DFT results

Crystal, Space group, Case, Theory, Remark, Result, experiment
VNbO4, "Cmmm, orthorhombic", -, MACE-MPA-0 (machine-learned potential), -, mean atomic volume 12 Å^3/atom, -
scheelite ZrGeO4, -, -, PBEsol, -, lattice parameter a 4.868 Å; lattice parameter c 10.54 Å; mass per unit volume 6.059 g/cm³; ⟨dNN⟩ 1.840 Å; minimum first-shell coordination distance d_min of O 1.781 Å; longest O–X distance (X = first-shell neighbor) 1.781 Å, "a = 4.87, c = 10.57 Å (scheelite type)"
HfSiO4, "Cmmm, orthorhombic", biaxially strained by -1.2% in the (001) plane, GW (G0W0 from PBE), -, calculated energy band gap 3.8 eV, unstrained HfSiO4 (amorphous): band gap = 6.0 eV
Mn2CoO3, "P-3m1, trigonal", -, rigid-ion Morse (force field), doubtful: it relaxed to a cell whose proportions differ from the given one's by over 8%, GH 80.42 GPa; Young's modulus E in the Hill approximation 201.9 GPa; elastic modulus C11 243.4 GPa; elastic modulus C12 86.89 GPa; elastic modulus C13 81.60 GPa; elastic modulus C33 251.2 GPa, -
HgCd2SeTe2, "P3m1, trigonal", -, PBEsol, -, formation energy -0.3 eV/atom, -
Na3Hg, "I4/mmm, tetragonal", -, PET-OMat-S (machine-learned potential), -, formation energy -0.2 eV/atom, "Na3Hg (phase not stated): formation enthalpy = -46.9 kJ/mol, or -0.122 eV/atom"
AlB5P6, "Amm2, orthorhombic", -, LDA, doubtful: it includes the strain energy of another functional's geometry, formation energy 0.1 eV/atom, -
Pb3HfZr2O9, "P3m1, trigonal", -, r2SCAN+rVV10, doubtful: it includes the strain energy of another functional's geometry, formation energy -2.9 eV/atom, -
TiSi2C2Sn, "P3m1, trigonal", -, rVV10, -, formation energy 0.1 eV/atom, -
ZnCdO2, "Cm, monoclinic", biaxially strained by -2% in the (010) plane, PBE, -, lattice parameter a 12.30 Å; unit-cell parameter b 3.525 Å; lattice parameter c 5.923 Å; mass per unit volume 6.139 g/cm³; ⟨dNN⟩ 2.041 Å; minimum first-shell coordination distance d_min of Zn 1.966 Å, -
Al3NPAs, "P3m1, trigonal", biaxially strained by +2% in the (0001) plane, PBEsol, -, min. optical phonon freq. at Γ (imag. as negative) 77.00 cm-1, -
BaTiTe3, P63/mmc, -, r²SCAN, -, mass per unit volume 5.786 g/cm³; ⟨dNN⟩ 2.990 Å; lattice parameter a 7.687 Å; lattice parameter c 6.370 Å; mean distance between the tellurium site and the 2 closest atoms 2.777 Å, -
Ga6P4SbAs, "Pm, monoclinic", biaxially strained by -3.6% in the (001) plane, GFN1-xTB (tight binding), -, mean atomic volume 22 Å^3/atom, -
CsMnAs, "P4/nmm, tetragonal", -, PBEsol, -, mass per unit volume 4.182 g/cm³; ⟨dNN⟩ 2.812 Å; lattice parameter a 4.078 Å; lattice parameter c 12.55 Å; mean distance between the cesium site and the 13 closest atoms 3.912 Å, -
hexagonal NiSe, "P63/mmc, hexagonal", biaxially strained by +2% in the (0001) plane, PBEsol, -, mean atomic volume 15 Å^3/atom, unstrained NiSe (P63/mmc): volume = 15.55 Å³/atom (diffraction)
LaAlTe3, "I-4m2, tetragonal", -, PBEsol, -, mass per unit volume 5.047 g/cm³; ⟨dNN⟩ 2.838 Å; lattice parameter a 4.394 Å; lattice parameter c 18.70 Å; mean first-shell distance at the Te site 2.883 Å, -